DFT results

At the PET-OMat-S (machine-learned potential) level, Va_{P}^{×} in KNiPS4 (No. 136) (28-site supercell, all Δμ = 0 relative to the elemental phases) shows a ΔEf of 3.29 eV.
According to r²SCAN, Cu2CoSnS4 (I-42m) has a maximum atom-resolved spin moment of 2.104 μB.
According to WC, the (010) TaNbWC3 surface (No. 44) (8.9-Å-thick slab) has a mean density of states in a window of roughly ±0.2 eV centred on EF of 0.612 states/eV per atom.
According to DFT-LDA, Hf2TiCN2 (No. 44) has a mean density of states in a window of roughly ±0.2 eV centred on EF of 0.321 states/eV per atom.
According to SCAN, Ta substituting for Mo in a sheet of SnMoS4 (25% Ta) has a mean density of states in a window of roughly ±0.4 eV centred on EF of 0.340 states/eV per atom.
At the GGA-PBE level, S substituting for P (site 2 of 5) in a sheet of Ge5SiAsP5 (6.67% S) (remark: doubtful) shows a work function of 4.22 eV.
At the GGA-PBEsol level, CoNi3GeSi3 (No. 44) shows a ρ of 7.024 g/cm3, a mean NN distance of 2.334 angstrom, a cell parameter a of 6.201 angstrom, a b of 6.319 angstrom, a cell length c of 9.457 angstrom and an average distance d_avg from Ni to the 6 nearest atoms of 2.372 angstrom.
According to PBE+D3(BJ), a 2D slab of Sn2GeSe6 (No. 12) (N = 3 layers) has an IP of 5.76 eV.
At the HSE06@PBE level, the (001) surface of α-PbO2-type GeO2 (Pbcn) (7.2 Å film) shows an IP of 8.81 eV.
At the DFT-LDA level, the (0001) surface of HfTi3 (P63/mmc) (9.3 Å film) shows a mean density of states in a window of roughly ±0.2 eV centred on EF of 1.613 states/eV per atom.
According to LAK, As_{Sb}^{×} (site 2 of 4) in InGaAlSb2As (No. 6) (24-site supercell, all Δμ = 0 relative to the elemental phases) (remark: doubtful: it includes the strain energy of another functional's geometry) has a ΔEf of -0.65 eV.
At the GGA-PBE level, the (010) MgMnS2 surface (No. 8) (3.6-Å-thick slab) (remark: not the ground state) shows an IP of 4.41 eV.
According to GGA-PBE, the (100) NbMoAs4 surface (No. 12) (4.2-Å-thick slab) has a surface energy per unit area of 0.51 J/m2.
According to r²SCAN, In_{Pd} in hexagonal palladium monotelluride (1 out of 16) has a cell parameter a of 4.229 angstrom, a cell length c of 5.744 angstrom, a mean dopant–neighbour distance over the 8 closest atoms of 2.946 angstrom and a ΔV_atom/V_atom of 2.271 %.
According to DFT-LDA, a neutral P-on-As antisite (site 4 of 5) in In6PAs5 (Cm) (36-atom cell, from the pure elements) (remark: doubtful: it includes the strain energy of another functional's geometry) has a ΔEf of 0.07 eV.
At the GGA-PBEsol level, Ga substituting for Si (next to 4 Si) in SiGe (P-3m1) (under -1.2% of biaxial strain in the (0001) plane, 1 in 16) shows a cell parameter a of 3.869 angstrom, a cell length c of 13.03 angstrom and a ΔV_atom/V_atom of 0.543 %.
At the vdW-DF-cx level, the (11-20) aluminum oxide surface (No. 160) (9.1-Å-thick slab) shows an IP of 6.73 eV.
At the GGA-PBEsol level, Va_{Mg}^{×} (6-fold site) in Mg3H2Cl4 (No. 139) (36-atom simulation cell) shows an avg. 1NN radial relaxation around the defect (+ outward, − inward) of -0.304 angstrom and a largest displacement of a host atom of 0.304 angstrom.
According to GGA-PBE, Ta_{Nb} in NbNi3 (No. 59) (1 out of 8) (remark: doubtful: it includes the strain energy of another functional's geometry) has a ΔE_sub of -0.27 eV.
At the GGA-PBE level, Va_{Al}^{×} (site 1 of 2) in Ga2AlN3 (No. 156) (36-site supercell, all Δμ = 0 relative to the elemental phases) shows a ΔEf of 8.70 eV.
According to GGA-PBE, the (100) ordered Zr0.5Ti0.5Si surface (No. 31) (7.5-Å-thick slab) has a surface energy per unit area of 1.82 J/m2.
According to PET-OMat-S (machine-learned potential), the (001) calcium carbide surface (No. 139) (12.7-Å-thick slab) has a surface energy per unit area of 0.65 J/m2.
At the SevenNet-0 (machine-learned potential) level, Sc2TiSiO7 (No. 8) shows a Debye temperature (elastic) of 576.2 K.
At the DFT-LDA level, a 2D slab of rhombohedral tungsten disulfide (N = 2 layers) (remark: doubtful) shows an IP of 5.44 eV. Experimentally, WS2 (R3m) has an ionisation energy of 5.74 eV (film, 1 layer).
According to GGA-PBE, the (11-20) ZrTiVN3 surface (No. 156) (4.6-Å-thick slab) has a mean density of states in a window of roughly ±0.2 eV centred on EF of 0.698 states/eV per atom.
According to r²SCAN, the (11-20) surface of Al4PAs2Sb (R3m) (8.1 Å film) has an IP of 5.40 eV.
At the rVV10 level, the (010) Sb2SSeTe surface (No. 11) (8.1-Å-thick slab) shows a conduction band minimum below the vacuum level of 3.92 eV.
According to revPBE, Zr_{Sc} in ScHf3 (No. 194) (1 out of 6) has a mean density of states in a window of roughly ±0.4 eV centred on EF of 0.894 states/eV per atom.
At the PBE+D3(BJ) level, ordered MoS1.25Se0.75 (No. 6) shows a V/N of 18.2 Å3/atom.
According to PBE+D3, a (001) slab of chlorargyrite (silver chloride) (16.9-Å-thick slab) (remark: doubtful: it includes the strain energy of another functional's geometry) has a surface energy per unit area of 0.37 J/m2.
At the r²SCAN level, W_{Si}^{×} (next to 2 Nb, 5 Si and 3 W) in WNbSi4 (No. 12) (36-atom simulation cell) shows a mean density of states in a window of roughly ±0.4 eV centred on EF of 0.249 states/eV per atom.
According to GGA-PBE, ordered Al1.75In0.25NP (No. 8) has an electron effective mass m* of 0.22 m_0.